Calculated properties

When the (110) facet of NaCl-type strontium selenide (thickness t = 11.0 Å) is calculated with PET-OMat-S (machine-learned potential), the surface energy per unit area is 0.71 J m-2.
When a neutral Cr interstitial in CrF$_3$ (chromium(III) fluoride) [R$\bar{3}$c, #167] (supercell size: 32 atoms) is calculated with DFT (r2SCAN), the total spin magnetic moment of the cell is 30 μB and the highest spin magnetic moment among all atomic sites is 3.111 μB.
When Li$_8$Na$_4$Hg$_3$Pb [Pm$\bar{3}$m, #221] is calculated with DFT (PBEsol), the formation energy from the elements is -0.22 eV atom⁻¹.
We ran HSE03 on the (11$\bar{2}$0) facet of BaCeO$_2$F$_2$ [R3m, #160] (thickness t = 4.1 Å) and found that its calculated bandgap energy is 3.61 eV.
We ran DFT (PBE) on the (11-20) surface of Ga5PAs2Sb2 [R3m] (8.2 Å film) and found that its CBM depth below vacuum is 3.98 eV.
We ran GFN1-xTB (tight binding) on a neutral S vacancy (site 2 of 4) in NbW3S8 [Pmm2] (24-atom cell) and found that its density of states N(E) averaged over approximately E$_F$ ± 0.4 eV is 0.192 states/eV per atom.
We ran PET-MAD-S 1.6 (machine-learned potential) on CuRh$_3$ [Pm$\bar{3}$m, #221] and found that its transverse acoustic velocity v$_T$ in polycrystalline form is 2.756 km/s and its Θ$_D$ (elastic) is 387.6 K.
When FeCo$_8$S$_8$ [Fm$\bar{3}$m, #225] is calculated with DFT (PBEsol), the a is 9.614 Å, the density is 5.858 g/cm^3, the mean NN distance is 2.116 Å and the average bond length from S to its 4 closest atoms is 2.148 Å.
We ran MACE-MPA-0 (machine-learned potential) on Cl substituting for O (6-fold site) in Sr$_2$GaTaO$_6$ (strontium gallium tantalate) [I4/m, #87] (substituted fraction x = 1/24) and found that its energy of substitution is 3.53 eV.
We ran DFT (PBE) on In substituting for Hf (site 1 of 2) in Hf2TiVO8 [Pm] (1 in 4) and found that its a is 6.113 Å, its lattice parameter b is 3.824 Å, its lattice constant c is 9.520 Å, its avg. dopant–NN distance (5 neighbors) is 2.121 Å and its ΔV/V (per-atom volumes) is -0.325 %.
We ran HSE06@PBE on an isolated sheet of monoclinic germanium arsenide [C2/m, #12] (1-layer) and found that its calculated bandgap energy is 2.11 eV. Measurements on bulk GeAs (monoclinic layered, C2/m) find a band gap of 0.8 eV (single crystal, 77 K, scanning tunnelling spectroscopy).
We ran DFT (r2SCAN) on a neutral In vacancy (4-fold site) in CuIn$_5$Se$_8$ [F$\bar{4}$3m, #216] (supercell size: 28 atoms) and found that its density of states N(E) averaged over approximately E$_F$ ± 0.4 eV is 0.577 states/eV per atom.
We ran DFT (PBEsol) on the (010) surface of WMn2B4 [Immm] (7.7 Å film) and found that its total magnetic moment per atom is 0.60 μB per atom.
When the (111) facet of B32 LiCd (thickness t = 7.8 Å) is calculated with DFT (PBE), the work function Φ is 2.99 eV.
When the (11$\bar{2}$0) facet of CdZn$_2$Se$_3$ [P3m1, #156] (thickness t = 4.2 Å) is calculated with HSE06@PBE, the CBM depth below vacuum is 3.44 eV.
When ordered K<sub>0.25</sub>Rb<sub>0.75</sub>Bi<sub>2</sub> [P-4m2] is calculated with DFT (PBEsol), the density is 7.615 g/cm^3, the mean NN distance is 3.489 Å, the a is 6.643 Å, the lattice constant c is 9.723 Å, the average bond length from K to its 16 closest atoms is 3.973 Å and the average bond length from Rb to its 16 closest atoms is 3.988 Å.
When Mo substituting for Ta in Ta$_2$O$_5$ (tantala) [Cmmm, #65] (substituted fraction x = 1/8) is calculated with HSE06@PBE, the calculated largest spacing between adjacent energy levels near the Fermi level is 1.883 eV, the calculated E$_{gap}$ (HOMO-LUMO) is 1.808 eV, the total spin magnetic moment of the cell is 1 μB and the highest spin magnetic moment among all atomic sites is 0.773 μB. Experimentally, undoped Ta2O5 (phase not stated) has a band gap of 4.0 eV.
We ran PW91 on Y$_4$Hf$_3$ZrO$_{14}$ [R$\bar{3}$m, #166] (remark: doubtful) and found that its hole effective mass (harmonic mean over directions) is 0.783 m0.
When Al2CS [Cm] (under -1.6% of biaxial strain in the (11-20) plane (on the ordered crystal's own axes)) is calculated with DFT (PBEsol), the a is 5.854 Å, the lattice parameter b is 3.455 Å and the lattice constant c is 5.930 Å.
We ran MACE-MPA-0 (machine-learned potential) on CdHgZnS3 [P3m1] (remark: without LO-TO splitting) and found that its highest Γ-point phonon frequency is 301 cm^-1.
When the (10$\bar{1}$0) facet of Zn$_2$SSe [P6$_3$mc, #186] (thickness t = 16.8 Å) is calculated with DFT (PBEsol), the surface energy per unit area is 0.51 J m-2.
We ran DFT (r2SCAN) on InAlAsBi [R3m, #160] and found that its formation energy from the elements is -0.23 eV atom⁻¹.
We ran DFT (PBE) on the (100) facet of PdNiAlBi [Pmn2$_1$, #31] (thickness t = 12.5 Å) and found that its surface energy per unit area is 0.93 J m-2.
When the (100) facet of Ga$_2$SeS [Pmn2$_1$, #31] (thickness t = 9.3 Å) is calculated with DFT (PBEsol), the CBM depth below vacuum is 4.00 eV.